Compound  Space group  Case  Theory  Remark  Result  expt.
ilmenite-type MnGeO$_3$  -  -0.5% equibiaxial strain in (0001)  r2SCAN meta-GGA  -  V/N 10 A^3/atom  unstrained MnGeO3 (Pbca): volume = 12.07 Å³/atom (diffraction)
Kr  Fm-3m  +3% equibiaxial strain in (111)  rVV10  -  average electron effective mass 0.44 m0  unstrained Kr (solid, Fm-3m): electron mass = 0.5 m_e (from Wannier series of methyl iodide impurity, impurity absorption spectra)
Si$_5$C$_3$Ge$_2$  P3m1  -  PET-MAD-S 1.6 (machine-learned potential)  -  elastic modulus C$_{44}$ 75.59 GPa; VRH Poisson's ratio 0.256; empirically estimated Vickers hardness 11.65 GPa; v$_L$ (polycrystal) 7.816 km s⁻¹; polycrystalline transverse sound velocity 4.474 km s⁻¹; Θ$_D$ (elastic) 616.1 K  -
LiSbF$_6$  Fm-3m  -  SCAN+rVV10  doubtful  directionally averaged hole effective mass (harmonic mean) 2.886 m0  -
CaLaY2Te4  Imma  Imma order with 46% unlike pairs  TM  -  electronic DOS in a window of about ±0.4 eV centered on the Fermi energy 0.514 states/eV per atom; energy difference ΔE with respect to the P2/m ordered configuration 0.017 meV/atom  -
PdPtLa$_2$  Pmc2$_1$  -  PET-OMat-S (machine-learned potential)  without LO-TO splitting  ω$_{max}$(Γ) 130 cm^-1  -
CoCsC$_4$O$_4$  I-4  -0.5% equibiaxial strain in (001)  HSE06 hybrid DFT  -  computed E$_{gap}$ 5.0 eV  -
CuNiLa$_2$  P2$_1$/m  -  DFT (PBEsol)  -  electronic DOS in a window of about ±0.2 eV centered on the Fermi energy 0.965 states/eV per atom  -
ordered Cd$_{0.2}$Hg$_{0.8}$Se$_{0.6}$S$_{0.2}$Te$_{0.2}$  C222$_1$  +1% equibiaxial strain in (010)  DFT (PBEsol)  -  strain energy 0.742 meV/atom; mean biaxial stress (tension positive) 0.405 GPa  -
ordered Hf$_{0.75}$Ti$_{0.25}$O$_2$  Cmmm  -  DFT (PBEsol)  -  average electron effective mass 1.31 m0  -
TiPtGeSi  P4mm  -  PBEsol+DMFT  -  largest long-lived d-shell local moment in the paramagnetic state 0.169 μ_B; maximum equal-time d-shell moment 1.634 μ_B; quasiparticle mass enhancement 1.113  -
C$_5$H$_4$N$_2$Se$_2$  P2$_1$/m  P = 0.5 GPa  r2SCAN+D3(BJ)  -  V/N 11 A^3/atom  -